Simulation summary

tantalum carbide (P3m1, trigonal) by TPSS -> density of states within about 0.2 eV of the Fermi energy 0.445 states/eV per atom
Li2PbNAs (P4/mmm), +1% biaxial strain in the (001) plane by WC -> density of states within about 0.2 eV of the Fermi energy 0.596 states/eV per atom
GaBeCo2 (Fm-3m, cubic) by MS2 (remark: doubtful) -> density of states within about 0.2 eV of the Fermi energy 0.314 states/eV per atom
NiFeB2 (Pmn21, orthorhombic) by GGA-PBE (remark: doubtful) -> density of states within about 0.2 eV of the Fermi energy 0.380 states/eV per atom
Ni2ThGe2 (I4/mmm, tetragonal) by AM05 -> density of states within about 0.2 eV of the Fermi energy 0.554 states/eV per atom
WVS2Se2 (P-6m2, hexagonal), on the lattice of TaWS2Se2 by PBE+D3(BJ) -> density of states within about 0.2 eV of the Fermi energy 0.178 states/eV per atom, spin polarization near E_F -24.60 %, highest spin magnetic moment among all atomic sites 0.896 μ_B
ReMoS2Se2 (P-6m2, hexagonal) by rev-vdW-DF2 -> density of states within about 0.2 eV of the Fermi energy 0.399 states/eV per atom
L12 FeNi3 by optB86b-vdW -> density of states within about 0.2 eV of the Fermi energy 0.790 states/eV per atom, spin polarization near E_F -60.95 %, G_H 100.4 GPa, E_Hill 259.6 GPa, C11 294.9 GPa, C12 165.7 GPa; vs experiment: C11 = 246 GPa (298 K), C12 = 153.8 GPa (rectangular parallelepiped resonance)
SbBN2 (P-6m2, hexagonal), on the lattice of AlBN2 by vdW-DF-C09 (remark: doubtful: it relaxed to a cell whose proportions differ from the given one's by over 8%) -> density of states within about 0.2 eV of the Fermi energy 0.425 states/eV per atom, ⟨v_F⟩ 5.109 10⁵ m/s
V2WNb2C5 (R-3m), -2% biaxial strain in the (0001) plane by GGA-PBEsol -> density of states within about 0.2 eV of the Fermi energy 0.473 states/eV per atom, strain-induced change in total energy 14.08 meV atom⁻¹, mean in-plane normal stress in the tension-positive convention -11.61 GPa
L21 AlFeCo2, +1.5% uniaxial strain along [001] by GGA-PBE (remark: doubtful) -> density of states within about 0.2 eV of the Fermi energy 0.256 states/eV per atom, spin polarization near E_F 70.52 %
WTe2, sheet, +3% uniaxial strain in its plane, at right angles to a shortest lattice vector by optB86b-vdW -> density of states within about 0.2 eV of the Fermi energy 0.229 states/eV per atom
zirconium cobalt hydride (Cmcm, orthorhombic) by rSCAN -> density of states within about 0.2 eV of the Fermi energy 0.300 states/eV per atom, spin polarization near E_F -51.37 %, highest spin magnetic moment among all atomic sites 1.098 μ_B
MoNbS4, 2D form, +1% biaxial strain in its plane by MS2 -> density of states within about 0.2 eV of the Fermi energy 0.416 states/eV per atom
AlB2-type YB2 (P6/mmm) by GGA-PBEsol -> density of states within about 0.2 eV of the Fermi energy 0.326 states/eV per atom, ⟨v_F⟩ 6.068 10⁵ m/s
Ni6SbSe2 (I4mm, tetragonal), on the lattice of Ni6SbTe2 by PW91 -> density of states within about 0.2 eV of the Fermi energy 0.869 states/eV per atom
3C-silver, at 6 GPa by TPSS -> density of states within about 0.2 eV of the Fermi energy 0.257 states/eV per atom, ⟨v_F⟩ 14.41 10⁵ m/s
Hf2N2Te (P-3m1, trigonal) by WC -> density of states within about 0.2 eV of the Fermi energy 0.120 states/eV per atom
Sn2NiCo (P-3m1, trigonal) by AM05+SOC -> density of states within about 0.2 eV of the Fermi energy 0.617 states/eV per atom, ⟨v_F⟩ 5.500 10⁵ m/s
VHfO4 (R-3m, rhombohedral), on the lattice of HfSnO4 by GGA-PBEsol -> density of states within about 0.2 eV of the Fermi energy 0.559 states/eV per atom, spin polarization near E_F 100 %, highest spin magnetic moment among all atomic sites 1.149 μ_B
Sn2Au (Fm-3m, cubic), on the lattice of IrSn2 by PW91 -> density of states within about 0.2 eV of the Fermi energy 0.479 states/eV per atom, ⟨v_F⟩ 9.931 10⁵ m/s
Al3Cu2 (P-3m1, trigonal), -0.8% biaxial strain in the (0001) plane by r²SCAN -> density of states within about 0.2 eV of the Fermi energy 0.202 states/eV per atom, strain-induced change in total energy 1.705 meV atom⁻¹, mean in-plane normal stress in the tension-positive convention -2.408 GPa
Ti2HfN3 (P-3m1, trigonal) by GGA-PBE -> density of states within about 0.2 eV of the Fermi energy 0.366 states/eV per atom
TiW3ZrC5 (R3m, rhombohedral), at 12 GPa by rSCAN -> density of states within about 0.2 eV of the Fermi energy 0.405 states/eV per atom
WHfCSi (R3m, rhombohedral), +2% uniaxial strain along [1-100] by GGA-PBEsol -> density of states within about 0.2 eV of the Fermi energy 0.340 states/eV per atom, ⟨v_F⟩ 3.838 10⁵ m/s, strain-induced change in total energy 3.149 meV atom⁻¹, uniaxial stress (tension positive) 3.755 GPa
V2Ti3CN4 (R-3m, rhombohedral) by DFT-LDA -> density of states within about 0.2 eV of the Fermi energy 0.484 states/eV per atom
indium (I-43d, cubic) by DFT-LDA -> density of states within about 0.2 eV of the Fermi energy 0.529 states/eV per atom
rock-salt ZrN (Fm-3m) by GGA-PBEsol -> density of states within about 0.2 eV of the Fermi energy 0.330 states/eV per atom, ⟨v_F⟩ 10.26 10⁵ m/s
RhCo3Pt (R3m) by GGA-PBEsol -> density of states within about 0.2 eV of the Fermi energy 1.275 states/eV per atom, spin polarization near E_F -31.25 %, highest spin magnetic moment among all atomic sites 1.763 μ_B
Sn3Si5 (P3m1, trigonal), on the lattice of Ge3Si5 by GGA-PBEsol -> density of states within about 0.2 eV of the Fermi energy 0.235 states/eV per atom
PdFe2Mn (Pmmm, orthorhombic), on the lattice of MnFe2Ni by GGA-PBE (remark: doubtful) -> density of states within about 0.2 eV of the Fermi energy 0.963 states/eV per atom, ⟨v_F⟩ 3.076 10⁵ m/s, spin polarization near E_F -4.66 %, highest spin magnetic moment among all atomic sites 1.982 μ_B
MnCrO4 (Cmmm, orthorhombic) by revPBE -> density of states within about 0.2 eV of the Fermi energy 0.306 states/eV per atom, spin polarization near E_F -75.73 %, highest spin magnetic moment among all atomic sites 2.486 μ_B